Calculations on a sheet of VF3 with HSE06 yield a net spin moment of 0.50 μB/atom.
Calculations on MnRu₃Al₂ [P4/mmm] (same cell size and shape as MnCo₃Al₂) with PBEsol+DMFT yield a calculated band gap of 0.00 eV.
Calculations on NiAs-type MgTe [P6₃/mmc] (uniaxial strain ε = -0.5% along [11̄00]) with PBEsol yield a CBM effective mass of 0.28 m_e.
Calculations on cubic Laves phase TiCr₂ with PET-OMAD-S (machine-learned potential) yield a volume of 13.0 Å³ per atom. Experimentally, TiCr2 (P63/mmc) has a volume of 14.05 Å³/atom (diffraction).
With LDA, we obtain for C₉H₃F₂NO₂S [C2/c] a calculated smallest direct gap of 2.604 eV.
With r2SCAN+D3(BJ), we obtain for CsNa2Bi [R3m] (remark: doubtful: it includes the strain energy of another functional's geometry) a heat of formation of -0.47 eV per atom.
Calculations on KRbLa₂O₄ [P6̄m2] with HSE06 yield a calculated smallest direct gap of 5.171 eV.
With EAM (force field), we obtain for FeCo₈ [I4/mmm] (uniaxial strain ε = -1% along [100]) an E_strain of 0.320 meV per atom and a σ (uniaxial, tension positive) of -1.646 GPa.